[DFT (PBEsol)] NbTaLi2O6 in No. 25: energy of formation = -2.65 eV/atom
[PW91] Cd4SSeTe2 in No. 6: calculated band gap = 0.29 eV
[DFT (PBEsol)] CoRh in No. 187, (0001)-plane biaxial strain: +2%: density of states within about 0.2 eV of the Fermi level = 1.162 states/eV per atom, mean Fermi velocity = 3.394 10⁵ m/s, spin polarisation near the Fermi level = -17.94 %, largest spin moment on one atom = 1.996 μB
[DFT (PBE)] AlGa2LuO6 in No. 146: energy of formation = -2.53 eV/atom
[MACE-MPA-0 (machine-learned potential)] AgRu3 in No. 65 (remark: without LO-TO splitting): top optical phonon = 199 cm-1
[hybrid DFT (HSE06)] ScInO3 in P63/mmc: calculated band gap = 3.94 eV
[rev-vdW-DF2] Pb4SSe2Te in No. 6: hole mass (harmonic mean over directions) = 0.242 m_e
[DFT (LDA)] VBr2 in No. 164 (remark: not the ground state): bulk modulus = 30 GPa; vs experiment: bulk modulus 23.9 GPa
[DFT (PBEsol)] ReSnS2Se2 in No. 187: density of states within about 0.2 eV of the Fermi level = 0.486 states/eV per atom
[MACE-MPA-0 (machine-learned potential)] Bi2O2Se in No. 139, external pressure of 4.5 GPa: volume = 18.2 Å³/atom; vs experiment: Bi2O2Se (I4/mmm) at ambient pressure: volume 18.49 Å³/atom (diffraction)
[DFT (r2SCAN)] MoTi in No. 166, external pressure of 6 GPa: calculated band gap = 0.00 eV
[DFT (LDA)] Sc2SeTe2, atomically thin sheet (remark: without LO-TO splitting): top optical phonon = 268 cm-1
[DFT (PBE)] Ni3Mn3Ge2 in No. 38: volume = 12.0 Å³/atom
[DFT (r2SCAN)] AuSi2N3 in Cmc21, +2.4% biaxial strain in the (100) plane, other dimensions held: mean electron mass = 0.94 m_e
[DFT (PBE)] La-123 (Cu3LaBa2O7) (remark: doubtful): density of states within about 0.4 eV of the Fermi level = 0.381 states/eV per atom
[DFT (r2SCAN)] α-quartz-type CO2: calculated smallest direct gap = 7.191 eV